DFT results

[Tersoff (force field)] GeSi₇ (No. 215), under uniaxial strain of +1% in the [111] direction: V/N = 20.5 Å³/atom
[rev-vdW-DF2] Nb₅MoN₆ (No. 38): density of states within about 0.4 eV of the Fermi energy = 0.222 states/eV per atom
[GGA-PBE] Sr2InTaO6 (C2/m): a-axis length = 10.02 Å, b-axis length = 5.808 Å, lattice parameter c = 5.837 Å, density = 6.792 g cm⁻³, mean distance to the closest neighbouring atom = 2.123 Å, β angle of the conventional unit cell = 125.3 degrees
[GGA-PBEsol] KBeSb (No. 194): V/N = 27.1 Å³/atom
[GGA-PBEsol] SnSiO₄ (No. 30): orientationally averaged effective hole mass (harmonic average) = 1.887 m_e, isotropic shear modulus μ (Hill approximation) = 89.89 GPa, aggregate Young's modulus Y (VRH) = 237.1 GPa, Poisson's ratio (Hill) = 0.319, isotropic aggregate VP = 7.532 km s⁻¹
[rev-vdW-DF2] SnGe₃O₈ (No. 12): CBM effective mass = 0.18 m_e
[SevenNet-l3i5 (machine-learned potential)] MgCd₃ZnTe₅ (No. 8): V/N = 34.6 Å³/atom
[r²SCAN] Pb₄HfZrSn₂O₁₂ (No. 38), -1% (100) biaxial strain (remark: doubtful: it includes the strain energy of another functional's geometry): energy relative to the unstrained structure = 3.720 meV/atom
[GGA-PBE] TaWN2 (P-3m1): density = 15.44 g cm⁻³, mean distance to the closest neighbouring atom = 2.210 Å, a-axis length = 2.887 Å, lattice parameter c = 5.853 Å, W-site bond length averaged over the 6 nearest neighbours = 2.203 Å
[GGA-PBEsol] InAl₃AsSb₃ (No. 8): CBM effective mass = 0.08 m_e
[EAM (force field)] FeCoPd (I4mm) (remark: doubtful: it relaxed to a cell whose proportions differ from the given one's by over 8%): V/N = 12.6 Å³/atom
[GGA-PBE] Ti₂Nb₃N₅ (No. 166): V/N = 10.3 Å³/atom
[r²SCAN] SmSbTe (No. 129): density of states within about 0.2 eV of the Fermi energy = 1.244 states/eV per atom, spin polarization P close to the Fermi level = 67.72 %, largest atomic spin magnetic moment = 5.148 μB
[PET-OMat-S (machine-learned potential)] BaCaVO₄ (No. 107), -3% (100) biaxial strain: energy relative to the unstrained structure = 13.66 meV/atom, half-trace of the in-plane stress tensor (compression negative) = -5.491 GPa
[GGA-PBEsol] tetragonal lead titanate (No. 99), under uniaxial strain of +1.6% in the [110] direction (remark: without LO-TO splitting): highest phonon wavenumber at q = 0 (without LO–TO splitting) = 628 cm⁻¹; vs experimental value: unstrained PbTiO3 (tetragonal perovskite, P4mm): highest zone-centre phonon = 626.8 cm⁻¹ (ceramic, 300 K, unpolarised Raman)
[DFT-LDA] RuIr (No. 187): density of states within about 0.2 eV of the Fermi energy = 0.889 states/eV per atom, mean carrier speed at the Fermi energy = 5.419 10⁵ m/s